First-principles data

orthorhombic Ge1 Ni1 Ti1 in Pnma by PBEsol (remark: doubtful: it includes the strain energy of another functional's geometry) -> ΔEf -0.73 eV per atom
MoSTe in Cm by PBE+D3(BJ) -> ΔEf -0.61 eV per atom
cubic Br6 Cs1 Rb1 Sn1 in F4̄3m by revTPSS -> ΔEf -1.37 eV per atom
MnP-type NiSi in Pnma by PBEsol -> ΔEf -0.59 eV per atom; vs experiment: formation enthalpy -89.6 kJ/mol (298 K)
zinc-blende indium monophosphide in F4̄3m by LAK (remark: doubtful: it includes the strain energy of another functional's geometry) -> ΔEf -0.47 eV per atom; vs experiment: formation enthalpy -88.7 kJ/mol (298 K)
NiAs-type chromium monoantimonide by PBEsol (remark: doubtful: it includes the strain energy of another functional's geometry) -> ΔEf 0.17 eV per atom; vs experiment: formation enthalpy -5.999 kJ/mol (powder, 298 K, high-temperature direct synthesis calorimetry)
Zr3NbMoWN6 in Cm by PBEsol -> ΔEf -1.16 eV per atom
wurtzite Si₀.₅Ge₀.₅ in P6₃mc by PBE -> ΔEf 0.04 eV per atom
Sc3Al2N5 in C2/m by r2SCAN -> ΔEf -1.80 eV per atom
monoclinic ordered In₀.₇₅Ga₀.₂₅S in Pm by PBE+D3(BJ) -> ΔEf -0.62 eV per atom
rhombohedral B3 Ga1 P3 Sb1 in R3m by PBEsol -> ΔEf 0.02 eV per atom
tetragonal Bi₂O₂Se (bismuth oxyselenide) in I4/mmm by optB88-vdW (remark: doubtful: it includes the strain energy of another functional's geometry) -> ΔEf -1.05 eV per atom; vs experiment: formation enthalpy -437.7 kJ/mol (298 K, temperature dependence of measured decomposition pressure)
AgCdSb3 in I4mm, sheet, 1 layer by LDA -> ΔEf 0.24 eV per atom
trigonal Mo2 S4 Se4 Sn1 Ta1 in P3m1 by LDA -> ΔEf -0.68 eV per atom
SnPbSi3CGe4 in Cm by PET-MAD-S 1.6 (machine-learned potential) -> ΔEf 0.32 eV per atom
tetragonal Al2 Eu1 Ga2 in I4/mmm by PET-OMat-S (machine-learned potential) -> ΔEf -0.43 eV per atom
monoclinic In1 O3 Sc1 in C2/m by LDA (remark: doubtful: it includes the strain energy of another functional's geometry) -> ΔEf -2.79 eV per atom
rhombohedral Al2 C1 Te1 in R3m by PBEsol -> ΔEf 0.08 eV per atom
monoclinic Mo3 Se8 Ta1 in Cm by vdW-DF-C09 (remark: doubtful: it includes the strain energy of another functional's geometry) -> ΔEf -0.70 eV per atom
trigonal ordered Si₀.₇₅Ge₀.₂₅O₂ in P3m1 by LDA -> ΔEf -2.58 eV per atom
delta-gallium monoselenide in P6₃mc by LDA (remark: doubtful: it includes the strain energy of another functional's geometry) -> ΔEf -0.53 eV per atom; vs experiment: GaSe (phase not stated): formation enthalpy -35 kcal/mol (298 K, combustion calorimetry)
L12 TiZn₃ by r2SCAN (remark: doubtful: it includes the strain energy of another functional's geometry) -> ΔEf -0.21 eV per atom
monoclinic Bi4 S2 Se3 Te1 in Cm by PBE+D3 -> ΔEf -0.35 eV per atom
orthorhombic B2 Be2 Mg1 O6 in Pnnm by MACE-MPA-0 (machine-learned potential) -> ΔEf -2.50 eV per atom